Simulation summary

B3LYP predicts that B2 PdAl in Pm-3m has a mean atomic volume of 14.7 A^3/atom.
r2SCAN+D3 predicts that alpha-samarium has a mean atomic volume of 33.6 A^3/atom. Experiment gives Sm (R-3m) a volume of 33.12 Å³/atom (diffraction).
revPBE gives Ba2ZnSi2O7 in C2/c a mean atomic volume of 15.8 A^3/atom. Experimentally, it has a volume of 14.81 Å³/atom (293 K, diffraction).
LAK predicts that HoAu3 in Pmmn has a mean atomic volume of 21.2 A^3/atom. Measurements on HoAu3 (Pmmn) find a volume of 19.13 Å³/atom (diffraction).
PBEsol gives rhodochrosite (manganese carbonate) a mean atomic volume of 10.0 A^3/atom. In the lab, it shows a volume of 10.32 Å³/atom (diffraction).
vdW-DF-cx predicts that lanthanum tetraboride in P4/mbm has a mean atomic volume of 11.1 A^3/atom. Experiment gives LaB4 (P4/mbm) a volume of 11.21 Å³/atom (diffraction).
r2SCAN+D4 predicts that spinel mercury chromium sulfide has a mean atomic volume of 19.2 A^3/atom.
r2SCAN predicts that samarium aluminate perovskite has a mean atomic volume of 10.4 A^3/atom. Experimentally, it has a volume of 10.46 Å³/atom (diffraction).